Computed values

calcium iron oxide (Ca3Fe2O5) (Immm)
functional: LDA+SOC
average DOS within approximately ±0.2 eV of the Fermi level: 0.476 states/eV per atom
maximum site-projected spin moment: 2.491 Bohr magnetons
highest atom-resolved orbital moment mL in absolute value: 0.088 Bohr magnetons

La2RuPtSi6 (Amm2)
functional: PBEsol+DMFT
largest long-lived d-shell local moment in the paramagnetic state: 0.063 Bohr magnetons
instantaneous d-shell moment (maximum over sites): 1.393 Bohr magnetons
quasiparticle mass enhancement factor m*/mb: 1.019

Co4 Ge3 Si1 V4 (P-43m), at p = 4 GPa
functional: GW (G0W0 from PBEsol)
calculated Eg (direct): 1.353 eV

cubic zinc monoselenide, [110] axis strained uniaxially by +1.5%
functional: HSE06 hybrid DFT
calculated bandgap: 2.36 eV
lab value: unstrained ZnSe (F-43m): band gap = 2.7 eV (bulk)

Be1 S3 Te1 Zn3 (P3m1)
functional: GW (G0W0 from HSE06)
calculated Eg (direct): 1.877 eV

NbTa2Mo intermetallic (Fm-3m), lattice parameters set to NbW2Mo values
functional: HSE12s+SOC
calculated bandgap: 0.00 eV

potassium sodium magnesium arsenide (KNaMg2As2) (P4mm)
functional: HSE06 hybrid DFT
formation energy per atom: -0.75 eV atom⁻¹

LaAuZn2Ga intermetallic (I4mm)
functional: vdW-DF3-opt1
average DOS within approximately ±0.2 eV of the Fermi level: 0.508 states/eV per atom

Ge1 Mo1 Pd1 Si1 (Pmn21)
functional: r2SCAN meta-GGA
formation energy per atom: -0.16 eV atom⁻¹

aluminum nitride (Al2N) (R-3m)
functional: DFT-LDA
average DOS within approximately ±0.2 eV of the Fermi level: 0.179 states/eV per atom

TiWAlC (P-3m1)
functional: PBEsol+DMFT
largest long-lived d-shell local moment in the paramagnetic state: 0.039 Bohr magnetons
instantaneous d-shell moment (maximum over sites): 1.551 Bohr magnetons
quasiparticle mass enhancement factor m*/mb: 1.044

lanthanum bismuth silver sulfide (LaBi4AgS8) (R3m)
functional: WC
remark: doubtful: it includes the strain energy of another functional's geometry
formation energy per atom: -0.62 eV atom⁻¹

Pt2Cu3Al3 intermetallic (P-62m), lattice parameters set to Ni2Cu3Al3 values
functional: HSE12s
calculated bandgap: 0.00 eV

nitrogen monosulfide (P21/c), at p = 6 GPa
functional: r2SCAN+D3(BJ)
remark: doubtful: a label or description may not fit the structure that was computed
lowest q = 0 optical phonon frequency ν_opt (minus sign if imaginary): 129.8 cm⁻¹

Ni2PdPt3Sb6 (R-3)
functional: HSE06 hybrid DFT
volume per atom: 19.3 Å^3/atom

V5Si (R-3m)
functional: DFT (PBEsol)
volume per atom: 13.0 Å^3/atom

strontium lanthanum niobium oxide (Sr2LaNbO6) (Fm-3m)
functional: DD-r2SCANH+SOC
calculated Eg (direct): 5.504 eV

S2 Se2 W1 Zr1 (P3m1), lattice parameters set to WVS2Se2 values
functional: PBEsol+SOC
average DOS within approximately ±0.2 eV of the Fermi level: 0.348 states/eV per atom

hafnium titanium indium boride (HfTi2InB) (P4/mmm)
functional: AM05
volume per atom: 16.8 Å^3/atom

In2AlGaN3As (Cm)
functional: DFT (PBEsol)
average DOS within approximately ±0.4 eV of the Fermi level: 0.136 states/eV per atom
maximum zone-centre vibrational frequency of the computational cell: 578.5 cm⁻¹

VW intermetallic (Fd-3m), lattice parameters set to TaW values
functional: r2SCAN meta-GGA
avg. NN distance rNN: 2.796 Å
average distance from the V site to its 8 nearest neighbors: 2.796 Å

lead hafnium oxide (Pb2HfO4) (P42/mbc)
functional: r2SCAN meta-GGA
ε(0): 15.9

Ti3Mo2Rh intermetallic (P4/mmm)
functional: rSCAN
calculated bandgap: 0.00 eV

Ge2 La6 S3 Se1 (C2)
functional: DFT-LDA
remark: doubtful: it includes the strain energy of another functional's geometry
formation energy per atom: -1.78 eV atom⁻¹

barium calcium phosphide (BaCa2P2) (P-3m1), [11-20] axis strained uniaxially by -1.5%
functional: SCAN
volume per atom: 30.7 Å^3/atom

Ti2RhPtGa2 intermetallic (P-6m2), (0001) in-plane biaxial strain of +2.4%
functional: DFT (PBEsol)
average DOS within approximately ±0.2 eV of the Fermi level: 0.476 states/eV per atom
E_strained − E_unstrained: 17.46 meV atom⁻¹
mean in-plane normal stress in the tension-positive convention: 8.057 GPa

Ba1 Cu2 S4 Si1 (I-42m)
functional: MACE-MPA-0 (machine-learned potential)
volume per atom: 21.4 Å^3/atom

Hg4 Mg1 Se1 Te4 (R3m)
functional: PET-OMAD-S (machine-learned potential)
bulk modulus B0: 41 GPa

yttrium bismuth vanadium oxide (YBiV2O8) (I-4m2)
functional: DFT-LDA
calculated bandgap: 2.62 eV
lab value: Bi0.5Y0.5VO4 (alloy, I41/amd): band gap = 2.7 eV (diffuse reflectance onset)

PtNiAl2 intermetallic (I-4m2)
functional: DFT (PBEsol)
remark: without LO-TO splitting
highest optical phonon frequency at Γ: 374 cm⁻¹

Na2ScAsS4 (P2/m), on the lattice of Na2ScSbS4
functional: r2SCAN meta-GGA
lowest q = 0 optical phonon frequency ν_opt (minus sign if imaginary): -127.4 cm⁻¹
average high-frequency dielectric constant: 7.445
n∞ (orientational average): 2.729

Ta3Rh5 (Amm2)
functional: HSE12
remark: doubtful: the average over energy may be far from the value at the Fermi level itself, and can even change the other way
average DOS within approximately ±0.2 eV of the Fermi level: 0.467 states/eV per atom